- TiHfC (11-20) (space group R3m), d$_{slab}$ = 4.7 Å: vdW-DF-C09 work function 2.96 eV
- Li$_3$As (1 1 1) (space group Pm-3m), d$_{slab}$ = 6.8 Å: DFT (LDA) work function 4.00 eV
- Fe, slab model of the (001) surface, ~13 Å thick: WC work function 3.54 eV
- ZnSiCS (space group R3m), ultrathin sheet, thickness of 2 layers: PBE+D3(BJ) (remark: doubtful) work function 3.77 eV
- B2 CoTi (space group Pm-3m), (110) surface, 12.7 Å film: DFT-PBEsol work function 4.18 eV
- RuWO$_4$ (0 1 0) (space group Cmmm), d$_{slab}$ = 6.8 Å: PW91 work function 5.34 eV
- NiPtGeSi (0 1 0) (space group Pmc2$_1$), d$_{slab}$ = 17.7 Å: DFT-PBE work function 4.50 eV
- Zr$_2$HfCN$_2$ (10-10) (space group P-3m1), d$_{slab}$ = 11.2 Å: DFT-PBEsol work function 3.58 eV
- Y$_2$C, slab model of the (11-20) surface, ~7 Å thick, outermost Y replaced by Ti: DFT-PBEsol work function 3.26 eV
- Heusler Ni$_2$MnGe (1 1 0) (space group Fm-3m), d$_{slab}$ = 4.0 Å: DFT-PBEsol work function 4.39 eV
- Ca$_2$N (11-20) (space group R-3m), d$_{slab}$ = 3.6 Å: DFT-r2SCAN (remark: doubtful) work function 2.04 eV [measured: Ca2N (R-3m): work function = 3.5 eV (photoemission)]
- PtMn$_3$ (0001) (space group P6$_3$/mmc), d$_{slab}$ = 4.0 Å: DFT-r2SCAN (remark: doubtful) work function 5.20 eV
- Pb, slab model of the (001) surface, ~7 Å thick: BLYP work function 3.66 eV
- TiSi, slab model of the (010) surface, ~8 Å thick, outermost Ti replaced by Hf: DFT-PBE work function 3.52 eV
- PdPtGeSi (0 1 0) (space group Pmc2$_1$), d$_{slab}$ = 6.2 Å: DFT-PBE work function 4.77 eV
- MoWTe$_4$ (space group Pmn2$_1$), ultrathin sheet, thickness of 2 layers: r2SCAN+rVV10 work function 4.69 eV
- Zr$_2$HfN$_3$ (10-10) (space group P-3m1), d$_{slab}$ = 8.3 Å: r2SCAN+rVV10 work function 3.82 eV
- GeBi$_2$Te$_4$ (space group R3m), ultrathin sheet, thickness of 2 layers: rev-vdW-DF2 (remark: doubtful) work function 4.46 eV
- GaCu$_2$Sr (11-20) (space group R-3m), d$_{slab}$ = 6.4 Å: PBE+D3(BJ) work function 3.44 eV
- AgCo$_2$ (1 1 0) (space group I4/mmm), d$_{slab}$ = 9.4 Å: DFT-PBEsol work function 4.68 eV
- MgBaGe (1 0 0) (space group P4/nmm), d$_{slab}$ = 6.9 Å: DFT-PBEsol work function 3.18 eV
- CuAl$_2$ (0001) (space group P-3m1), d$_{slab}$ = 6.2 Å: optB88-vdW work function 4.49 eV
- Fe$_2$AsCl (space group P4mm), ultrathin sheet, thickness of 2 layers: DFT-PBEsol (remark: doubtful) work function 5.18 eV
- CuCoSi$_2$, slab model of the (010) surface, around 11 Å in thickness, indices relative to the ordered structure's axes, outermost Cu exchanged for Au: DFT-PBEsol work function 4.33 eV
- L10 PtNi (1 1 0), d$_{slab}$ = 5.7 Å: WC work function 5.30 eV
- GeSi2C2Sn (space group Cm), (010) surface, 5.2 Å film: DFT-r2SCAN work function 5.12 eV
- AlCu (space group P4/mmm), (110) surface, 9.8 Å film: DFT-PBEsol work function 4.55 eV
- alpha-AgF2 (space group Pbca), sheet, 1 layer: DFT-r2SCAN work function 7.26 eV
- Ru$_3$Cu (1 1 1) (space group Pm-3m), d$_{slab}$ = 6.5 Å: vdW-DF-cx (remark: doubtful) work function 4.99 eV
- InSbTe$_3$ (space group R3m), ultrathin sheet, thickness of 2 layers: PBE+D4 (remark: doubtful) work function 4.48 eV
- GaRu$_2$P (0 0 1) (space group P2$_1$), d$_{slab}$ = 9.7 Å: DFT-PBEsol work function 4.67 eV
- rock-salt TiN (space group Fm-3m), (001) surface, 6.4 Å film: RPBE work function 2.72 eV [measured: TiN (Fm-3m): work function = 4.5 eV]